At the r²SCAN level, UIrSi in Pnma shows a V/N of 18.3 Å³/atom.
At the vdW-DF3-opt2 level, rhombohedral SiAs2Te4 in R-3m, no. 166 shows a V/N of 26.8 Å³/atom.
As measured, CsAlCl4 (Pnma) has a volume of 32.35 Å³/atom (diffraction). According to r²SCAN+rVV10, CsAlCl4 in Pnma has a V/N of 31.1 Å³/atom.
According to r²SCAN+U, triclinic V2Au2O7 in P-1, no. 2 has a V/N of 15.8 Å³/atom.
At the r²SCAN level, orthorhombic IrY4Te in Pnma, no. 62 shows a V/N of 26.7 Å³/atom.
According to r²SCAN+rVV10, CsAu3Te3 in Pm-3n has a V/N of 32.3 Å³/atom.
According to r²SCAN, sigma-AlTa2 in P42/mnm, no. 136 has a V/N of 17.0 Å³/atom.
When TlSe (I4/mcm) is measured, the volume is 28.02 Å³/atom (diffraction). At the r²SCAN+rVV10 level, tetragonal thallium monoselenide shows a V/N of 28.3 Å³/atom.
In the lab, SrC4H4O6·H2O (P21) shows a volume of 10.15 Å³/atom (298 K, diffraction). According to r²SCAN+rVV10, monoclinic SrC4H4O6·H2O in P21, no. 4 has a V/N of 9.8 Å³/atom.
In experiments on Zr (Im-3m), the volume is 23.72 Å³/atom (diffraction). At the r²SCAN level, fcc zirconium shows a V/N of 23.3 Å³/atom.
At the r²SCAN level, cubic Rh3HfB in Pm-3m, no. 221 shows a V/N of 13.8 Å³/atom.
In the lab, YInO3 (P63cm) shows a volume of 13.86 Å³/atom (diffraction). At the r²SCAN level, h-yttrium indium oxide shows a V/N of 14.0 Å³/atom.